Q: What does GW (G0W0 from PBE) give for Al2 In1 O6 Sc1 [Imm2, orthorhombic]?
A: The computed smallest direct gap is 4.085 eV.

Experiment gives SrSnO3 (Pnma) a volume of 13.07 Å³/atom (diffraction).
Task: estimate the DFT (r2SCAN) result for cubic SrSnO3 [Pm-3m].
Answer: average volume per atom 13.5 Å3/atom

Task: estimate the hybrid DFT (HSE06) result for HgZnAsI [P3m1].
Answer: computed energy gap 0.57 eV

Task: estimate the MACE-MPA-0 (machine-learned potential) result for TaCu [C2/m] (+2% biaxial strain in the (010) plane).
Answer: strain energy 6.780 meV per atom and average of the two in-plane principal stresses (tension taken as positive) 3.416 GPa

Task: estimate the DFT-PBEsol result for Ge1 Mg1 O3 [R32, rhombohedral] ((0001)-plane biaxial strain: +1.2%) (remark: doubtful).
Answer: hole effective mass (harmonic mean over directions) 2.286 mₑ

Q: What does DFT-PBEsol give for Ag1 Au1 Pd6 Sn4 [C2/m, monoclinic] ((001)-plane biaxial strain: +2%)?
A: The D(E) averaged from about 0.4 eV below to about 0.4 eV above E<sub>F</sub> is 0.359 states/eV per atom, the strain energy is 4.117 meV per atom and the average of the two in-plane principal stresses (tension taken as positive) is 1.782 GPa.

Q: What does PET-MAD-S 1.6 (machine-learned potential) give for In2 N5 Sc3 [I4/mmm, tetragonal] ((001) in-plane biaxial strain of +1.5%, no out-of-plane cell relaxation) (remark: without LO-TO splitting)?
A: The maximum zone-center phonon frequency (no LO-TO splitting) is 615 1/cm.

Task: estimate the hybrid DFT (HSE06) result for Ga1 N3 Sc2 [P-3m1, trigonal].
Answer: computed energy gap 1.92 eV

Q: What does DFT-PBEsol give for Ge1 N2 O1 Si1 [Cc, monoclinic]?
A: The electron effective mass m* is 0.43 mₑ.

Q: What does DFT-PBE give for Hf1 N6 Zr5 [P-6m2, hexagonal] ((11-20)-plane biaxial strain: +1.2%)?
A: The average volume per atom is 12.3 Å3/atom.

Task: estimate the MACE-MPA-0 (machine-learned potential) result for Hf1 O6 Sr2 Ti1 [C2/m, monoclinic].
Answer: polycrystalline shear modulus in the Voigt-Reuss-Hill approximation 76.75 GPa, Hill Young's modulus E<sub>H</sub> 199.2 GPa, Poisson's ratio from the Hill-averaged bulk and shear moduli 0.297, speed of sound (longitudinal, polycrystalline) 6.493 km s⁻¹, transverse acoustic velocity v<sub>T</sub> in polycrystalline form 3.486 km s⁻¹ and elastic-constant Debye temperature T<sub>D</sub> 491.8 K

Task: estimate the DFT-PBEsol result for Al4Sb3Bi [Pmm2] (remark: doubtful).
Answer: electron effective mass m* 0.14 mₑ

Q: What does PBE+D3(BJ) give for Mo2Se3Te [P-6m2] (P3m1 order with 15% unlike pairs)?
A: The average volume per atom is 20.7 Å3/atom.

Task: estimate the PET-MAD-S 1.6 (machine-learned potential) result for N4 Nb2 Ta1 Ti1 [P3m1, trigonal].
Answer: formation energy -1.49 eV/atom

Q: What does DFT-PBEsol give for Br2 Cl1 Cs1 Sc1 [P4/mmm, tetragonal]?
A: The cell parameter a is 5.361 Å, the c-axis length is 5.051 Å, the D<sub>calc</sub> is 4.268 g/cc, the mean nearest-neighbour distance is 2.819 Å, the min. Sc–1NN distance is 2.526 Å and the maximum first-shell bond length around scandium is 2.681 Å.

Q: What does DFT-PBEsol give for Ni3 Pt1 Si4 [Pm, monoclinic]?
A: The formation energy is -0.62 eV/atom.

Q: What does DFT-PBEsol give for Cd1 Pb3 Se1 Te3 [Pmmm, orthorhombic] (-3.6% [010] uniaxial strain)?
A: The uniaxial stress (tension positive) is -5.184 GPa.

Task: estimate the DFT-PBE result for MgZnO2 [P3m1] (-2% biaxial strain in the (10-10) plane).
Answer: c-axis length 5.103 Å, D<sub>calc</sub> 4.199 g/cc, mean nearest-neighbour distance 1.983 Å, min. Zn–1NN distance 1.996 Å, maximum first-shell bond length around zinc 1.999 Å and strain along the (10-10) plane normal 2.026 %

Task: estimate the DFT (r2SCAN) result for Ga1 O3 Sc1 [R3c, rhombohedral].
Answer: computed energy gap 4.23 eV

Q: What does DFT (r2SCAN) give for Mo1 O6 W1 [Imma, orthorhombic]?
A: The maximum first-shell bond length around tungsten is 1.901 Å.

Experiment gives CdSe (F-43m) a band gap of 1.67 eV (zincblende).
Task: estimate the HSE06@PBE result for sphalerite-type CdSe.
Answer: computed energy gap 1.39 eV

Q: What does PW91 give for Al1 As1 Ga3 P3 [Amm2, orthorhombic] (+2.4% [100] uniaxial strain)?
A: The computed energy gap is 1.15 eV.

Task: estimate the DFT-PBEsol result for O7 Sc3 Ta1 [C222<sub>1</sub>, orthorhombic] ((010)-plane biaxial strain: -0.8%).
Answer: electron effective mass m* 1.59 mₑ

Task: estimate the DFT-PBE result for Sc4AlN5 [I4/mmm] (-2% uniaxial strain along [100]).
Answer: computed energy gap 0.00 eV

Task: estimate the DFT-PBEsol result for half-Heusler LuAuSn (3 GPa).
Answer: D(E) averaged from about 0.2 eV below to about 0.2 eV above E<sub>F</sub> 0.064 states/eV per atom

Q: What does DFT (r2SCAN) give for an atomically thin sheet of Ge1 Sc2 Se2 Te2 (both in-plane lattice constants changed by +0.5%) (remark: doubtful)?
A: The electron work function is 5.16 eV.

Q: What does DFT-PBE give for La2 Lu1 O6 Y1 [P3m1, trigonal] (-0.5% [0001] uniaxial strain)?
A: The electron effective mass m* is 1.09 mₑ.

In the lab, unstrained AlF3 (R-3c) shows a band gap of 11.0 eV (approximate value).
Q: What does WC give for ReO3-type AlF<sub>3</sub> ((001) in-plane biaxial strain of +2%, no out-of-plane cell relaxation)?
A: The computed energy gap is 6.97 eV.

Task: estimate the DFT (r2SCAN) result for Ge2 O4 V1 [P4<sub>2</sub>/mbc, tetragonal].
Answer: maximum site-projected spin moment 1.060 μB

Measurements on WO3 (P21/c) find a bulk modulus of 27 GPa.
Task: estimate the TPSS result for ReO3-type WO<sub>3</sub>.
Answer: bulk modulus K 243 GPa

Task: estimate the DFT-PBEsol result for CdSnO3 [R32] (+2.25% uniaxial strain along [1-100]).
Answer: strain energy 2.470 meV per atom and uniaxial stress (tension positive) 2.787 GPa

Task: estimate the DFT-PBEsol result for N-phase NaNbO<sub>3</sub> ((0001) in-plane biaxial strain of +2.4%, no out-of-plane cell relaxation).
Answer: strain energy 10.33 meV per atom and average of the two in-plane principal stresses (tension taken as positive) 5.765 GPa